{"formula": "cubic strontium fluoride", "sg": "Fm-3m", "case": "at a pressure of 15 GPa", "xc": "PBE", "computed bandgap energy [eV]": 7.68}
{"formula": "ZnMg3O4", "sg": "Pm-3m", "case": "(001) biaxial strain, ε = -1%", "xc": "LDA (VWN)", "computed bandgap energy [eV]": 2.26}
{"formula": "beta-cristobalite silicon dioxide", "sg": "I-42d", "case": "uniaxial strain ∥ [001]: +2%, transverse dimensions constant", "xc": "GW (G0W0 from PBE)", "computed bandgap energy [eV]": 8.84, "measured": "unstrained SiO2 (phase not stated): band gap 9.0 eV (300 K)"}
{"formula": "NiTa3", "sg": "Pm-3m", "xc": "SCAN", "computed bandgap energy [eV]": 0.00}
{"formula": "B3 beryllium telluride", "case": "at a pressure of 1 GPa", "xc": "HSEsol", "computed bandgap energy [eV]": 2.51, "measured": "BeTe (F-43m) at ambient pressure: band gap 2.8 eV (indirect)"}
{"formula": "double perovskite cesium sodium yttrium chloride", "xc": "PBEsol", "computed bandgap energy [eV]": 5.04}
{"formula": "B2PN", "sg": "Pmc21", "xc": "PBEsol", "computed bandgap energy [eV]": 0.70}
{"formula": "potassium tetrabromopalladate (K2PdBr4)", "sg": "P4/mmm", "xc": "rev-vdW-DF2", "computed bandgap energy [eV]": 0.90, "measured": "optical gap 1.82 eV (single crystal, 8 K, optical absorption)"}
{"formula": "rock-salt lead(II) selenide", "case": "+4.5% uniaxial strain parallel to [001]", "xc": "SCAN", "computed bandgap energy [eV]": 0.61, "measured": "unstrained PbSe (Fm-3m): band gap 0.28 eV (300 K, direct)"}
{"formula": "iridium dioxide (IrO2)", "sg": "P4_2/mnm", "case": "+2.4% equibiaxial strain in (001), other strain components zero", "xc": "PBE", "computed bandgap energy [eV]": 0.00, "measured": "unstrained IrO2 (rutile, P42/mnm): band gap 0 eV (metallic, no gap)"}
{"formula": "LuBS3", "sg": "R-3c", "xc": "HSE06@PBE", "computed bandgap energy [eV]": 3.25}
{"formula": "wurtzite magnesium sulphide", "xc": "PBEsol", "computed bandgap energy [eV]": 3.32}
{"formula": "ZrSiC2", "sg": "R3m", "xc": "PBEsol", "computed bandgap energy [eV]": 0.95}
{"formula": "Sn2CuNi", "sg": "P-3m1", "case": "lattice parameters set to AuCuSn2 values", "xc": "PBE", "computed bandgap energy [eV]": 0.00}
{"formula": "AuAg2Ge", "sg": "F-43m", "case": "lattice parameters set to Li2AuGe values", "xc": "r²SCAN", "computed bandgap energy [eV]": 0.00}
{"formula": "TaZrC2", "sg": "P-6m2", "case": "lattice parameters set to ZrWC2 values", "xc": "PW91", "computed bandgap energy [eV]": 0.00}
{"formula": "zinc-blende cadmium telluride", "sg": "F-43m", "case": "(001) biaxial strain, ε = +1%", "xc": "HSE06@PBE", "computed bandgap energy [eV]": 1.35, "measured": "unstrained CdTe (F-43m): band gap 1.44 eV"}
{"formula": "half-Heusler PtHfGe", "case": "uniaxial strain ∥ [001]: +2.4%, transverse dimensions constant", "xc": "AM05", "computed bandgap energy [eV]": 1.07}
{"formula": "BN", "sg": "P-6m2", "case": "-2% biaxial strain in the (0001) plane", "xc": "rev-vdW-DF2", "computed bandgap energy [eV]": 4.39, "measured": "unstrained BN (P-6m2): optical gap 6.04 eV (deep-UV cryogenic micro-photoluminescence of the exciton)"}
{"formula": "Ti2W3", "sg": "I4/mmm", "xc": "PBE", "computed bandgap energy [eV]": 0.00}
{"formula": "In2BPSb2", "sg": "I-4m2", "xc": "PBE", "computed bandgap energy [eV]": 0.00}
{"formula": "RuNi", "sg": "R-3m", "xc": "PBE", "computed bandgap energy [eV]": 0.00}
{"formula": "rock-salt NaF", "sg": "Fm-3m", "case": "-1% uniaxial strain along [110]", "xc": "PBE0@PBE", "computed bandgap energy [eV]": 9.28, "measured": "unstrained NaF (Fm-3m): band gap 11.0 eV"}
{"formula": "zincite (zinc(II) oxide)", "xc": "GW (G0W0 from PBE)", "computed bandgap energy [eV]": 1.96, "measured": "band gap 3.4 eV (298 K)"}